{"formula": "HgSnGeO", "sg": "R3m", "xc": "r2SCAN+D3(BJ)", "remark": "doubtful: it includes the strain energy of another functional's geometry", "formation energy [eV/atom]": -0.2}
{"formula": "ordered Ge0.25Si0.75", "sg": "Cm", "case": "uniaxial strain ∥ [100]: +1.5%", "xc": "MACE-MPA-0 (machine-learned potential)", "volume [Å³/atom]": 21}
{"formula": "ordered Ga0.6Al0.4P", "sg": "R3m", "xc": "r2SCAN+D4", "hole mass (harmonic mean over directions) [m_e]": 0.286}
{"formula": "ordered In0.6Al0.2Ga0.2As", "sg": "Cm", "case": "uniaxial strain ∥ [010]: +0.5%", "xc": "PET-MAD-S 1.6 (machine-learned potential)", "volume [Å³/atom]": 26}
{"formula": "Ba3Mo2O7", "sg": "I4/mmm", "case": "-1% isotropic strain within the (110) plane", "xc": "vdW-DF-cx", "volume [Å³/atom]": 14}
{"formula": "W2NiCuAl4", "sg": "P4/mmm", "xc": "PBEsol", "density of states within about 0.2 eV of the Fermi level [states/eV per atom]": 0.828}
{"formula": "ordered Ge2.5Si0.5N4", "sg": "Pm", "case": "uniaxial strain ∥ [010]: -0.5%", "xc": "HSE06@PBE", "calculated smallest direct gap [eV]": 4.021}
{"formula": "ZrSiC2", "sg": "R3m", "xc": "PBE", "electron effective mass [m_e]": 0.48}
{"formula": "CuAlGeSe4", "sg": "I-4", "case": "+2% isotropic strain within the (100) plane", "xc": "PBEsol", "remark": "doubtful", "electron effective mass [m_e]": 0.14}
{"formula": "ordered Ba0.5Sr0.5TiO3", "sg": "Fm-3m", "case": "-3% isotropic strain within the (001) plane", "xc": "PBE", "energy relative to the unstrained cell [meV/atom]": 26.11, "mean in-plane stress, positive in tension [GPa]": -11.58}
{"formula": "ordered GaTe0.25Se0.75", "sg": "P3m1", "case": "under biaxial strain of +1% in the (0001) plane, other dimensions fixed", "xc": "PBE+D3", "calculated band gap [eV]": 0.3}
{"formula": "Ga3P2As", "sg": "Imm2", "xc": "PBEsol", "remark": "doubtful", "mean electronic relative permittivity": 11.53, "long-wavelength refractive index (mean over directions)": 3.396}
{"formula": "ordered Ta0.5Nb0.5S0.5Se1.5", "sg": "P3m1", "xc": "LDA", "remark": "doubtful", "density of states within about 0.4 eV of the Fermi level [states/eV per atom]": 0.681}
{"formula": "WSnS2Te2", "sg": "Imm2", "case": "+0.5% isotropic strain within the (100) plane", "xc": "PBE", "density of states within about 0.4 eV of the Fermi level [states/eV per atom]": 0.437}
{"formula": "alpha-NaN3", "xc": "PBEsol+D3(BJ)", "hole mass (harmonic mean over directions) [m_e]": 2.288}
{"formula": "Pt4GeSi3", "sg": "R3m", "xc": "PBE", "remark": "doubtful: it includes the strain energy of another functional's geometry", "formation energy [eV/atom]": -0.4}
{"formula": "Fe2CoCu", "sg": "I4/mmm", "xc": "PBEsol", "magnetic moment [μB/atom]": 1.7}
{"formula": "ordered Rb0.5K0.5Au", "sg": "Fm-3m", "case": "external pressure of 2 GPa", "xc": "MACE-MPA-0 (machine-learned potential)", "volume [Å³/atom]": 31}
{"formula": "ordered Sn1.5Ge0.5SiN4", "sg": "Pm", "xc": "MACE-MPA-0 (machine-learned potential)", "formation energy [eV/atom]": -0.2}
{"formula": "CdBrI", "case": "2D slab, in-plane εxx = εyy = +1.6%", "xc": "PBEsol", "mean distance to the nearest neighbour [Å]": 2.869, "height between the outermost atoms [Å]": 3.193, "shortest distance from I to its first shell of neighbours [Å]": 2.959, "longest distance from I to its first shell of neighbours [Å]": 2.959}
{"formula": "NiAs-type PtSn", "case": "uniaxial strain ∥ [0001]: -1%", "xc": "r²SCAN", "volume [Å³/atom]": 20, "measured": "unstrained PtSn (P63/mmc): volume 19.91 Å³/atom (diffraction)"}
{"formula": "Eu6AgIn", "sg": "P-6m2", "xc": "r²SCAN", "calculated band gap [eV]": 0.0}
{"formula": "PdCu3InBi", "sg": "P-6m2", "case": "external pressure of 4 GPa", "xc": "MACE-MPA-0 (machine-learned potential)", "volume [Å³/atom]": 17}
{"formula": "ordered Hf0.5Zr0.5SSe", "case": "2D slab, in-plane εxx = εyy = +1%", "xc": "HSE06@PBE", "calculated smallest direct gap [eV]": 1.732}
{"formula": "SiO2", "sg": "Pna21", "case": "-3% uniaxial strain along [001]", "xc": "PBE", "volume [Å³/atom]": 15, "measured": "unstrained SiO2 (P3121): volume 12.62 Å³/atom (diffraction)"}
{"formula": "MnPbSTe", "sg": "R3m", "xc": "r²SCAN", "remark": "not the ground state", "largest spin moment on one atom [μB]": 4.432}
{"formula": "ordered AlSe0.25S0.75", "sg": "P3m1", "xc": "PET-OMat-S+D3(BJ) (machine-learned potential)", "remark": "without LO-TO splitting", "highest zone-center phonon [cm-1]": 483}
{"formula": "2H-WSe2", "sg": "P63/mmc", "case": "-3% biaxial strain in the (0001) plane, other dimensions held", "xc": "GLLB-SC", "hole mass (harmonic mean over directions) [m_e]": 0.544, "measured": "WSe2 (1H monolayer, P63/mmc): hole mass 0.4 m_e (monolayer, doped, scanning SET compressibility)"}
{"formula": "Al3As2Sb", "sg": "I-4m2", "xc": "PBE", "calculated band gap [eV]": 1.1}
{"formula": "GaN", "case": "+3% isotropic strain within the (0001) plane", "xc": "Stillinger-Weber (force field)", "energy relative to the unstrained cell [meV/atom]": 25.65, "mean in-plane stress, positive in tension [GPa]": 11.58}
{"formula": "Al4As3P", "sg": "P-43m", "xc": "PBE", "bulk modulus [GPa]": 71}
{"formula": "ordered Mg0.75Zn0.25O", "sg": "R-3m", "xc": "PBE", "lattice constant a [Å]": 3.024, "lattice constant c [Å]": 29.56, "density [g/cm³]": 4.304, "mean distance to the nearest neighbour [Å]": 2.129, "shortest distance from Zn to its first shell of neighbours [Å]": 2.163, "longest distance from Zn to its first shell of neighbours [Å]": 2.163}